DFT results

| Crystal | Symmetry | Functional | Cell volume per atom [Å³ per atom] | experiment |
|---|---|---|---|---|
| Zr4Os2In5 | Pbam | r²SCAN | 21.1 | - |
| Hf2NiGa3 | Cm | r²SCAN | 16.1 | - |
| Y3U2O10 | C2/m | r²SCAN | 12.6 | - |
| YHf3N4 | Cmmm | GGA-PBEsol | 12.0 | - |
| pyrite-type PdSb2 | - | r2SCAN+rVV10 | 22.8 | volume = 22.45 Å³/atom (diffraction) |
| Dy2ZnS4 | Pnma | r2SCAN+rVV10 | 23.6 | - |
| Li2CaSiS4 | I-42m | r²SCAN | 19.3 | - |
| Ag3O | P-31m | GGA-PBEsol | 14.8 | volume = 15.16 Å³/atom (diffraction) |
| K2AsS3 | C2/m | r2SCAN+rVV10 | 29.9 | - |
| scheelite HfGeO4 | - | r²SCAN | 10.3 | volume = 10.34 Å³/atom (diffraction) |
| NO3Cl | P212121 | r2SCAN+D4 | 15.5 | - |
| Hg6Sb5Br7 | Pa-3 | r2SCAN+rVV10 | 30.9 | volume = 30.36 Å³/atom (diffraction) |
| YF3 | Pm-3m | r²SCAN | 20.6 | YF3 (Pnma): volume = 11.95 Å³/atom (diffraction) |
| GdO(NO3) | P-421m | HSE | 14.7 | - |
| Ba4Pt3O9 | P1 | r²SCAN | 15.9 | - |
| KNbWO6 | Ima2 | r²SCAN | 15.8 | - |